Computed values

Formula  Symmetry  System  Method  Remark  Result  measured
AlN (aluminium nitride)  -  +3% biaxial strain in the (0001) plane, other dimensions held  DFT (PBEsol)  -  calculated direct band gap 3.505 eV  unstrained AlN (wurtzite, P63mc): band gap 6.2 eV (298 K)
Cs4BiTaCl12  R-3m  -1% biaxial strain in the (0001) plane  DFT (PBE)  -  strain perpendicular to the (0001) plane 0.924 %  -
In$_4$AlP$_5$  R3m, No. 160  -  SevenNet-l3i5 (machine-learned potential)  -  modulus of rigidity (Hill average) 37.29 GPa; polycrystalline Young's modulus (Hill) 93.52 GPa; elastic stiffness constant C$_{11}$ 117.2 GPa; elastic stiffness constant C$_{12}$ 37.39 GPa; elastic stiffness constant C$_{13}$ 35.15 GPa; elastic stiffness constant C$_{33}$ 120.5 GPa  -
Ga$_4$PAsSb$_2$  R3m, No. 160  -  DFT-LDA  -  volume 24.3 Å³ per atom  -
MnAuSb  F-43m  -  DFT (PBE)  not the ground state  density of states N(E) averaged over approximately E$_F$ ± 0.2 eV 0.471 states/eV per atom; average Fermi velocity 4.594 10⁵ m/s; spin polarisation near the Fermi level -32.67 %; largest local spin magnetic moment μ$_{spin}$ 4.065 μ_B  ordered moment 4.2 μB (for Mn)
MgAg$_4$Cd$_2$Sn  R-3m, No. 166  -0.5% uniaxial strain along [0001]  TPSS  -  density of states N(E) averaged over approximately E$_F$ ± 0.2 eV 0.267 states/eV per atom  -
LiMn$_2$O$_4$ (lithium manganese(III,IV) oxide)  Imma, No. 74  -  PBE+U  not the ground state  calculated bandgap 0.00 eV  LiMn2O4 (Fd-3m): band gap 1.2 eV
TaNb$_3$S$_8$  R3m, No. 160  -  DFT-LDA  -  modulus of rigidity (Hill average) 33.63 GPa; polycrystalline Young's modulus (Hill) 85.56 GPa; elastic stiffness constant C$_{11}$ 198.5 GPa; elastic stiffness constant C$_{12}$ 66.25 GPa; elastic stiffness constant C$_{13}$ 14.10 GPa; elastic stiffness constant C$_{33}$ 70.27 GPa  -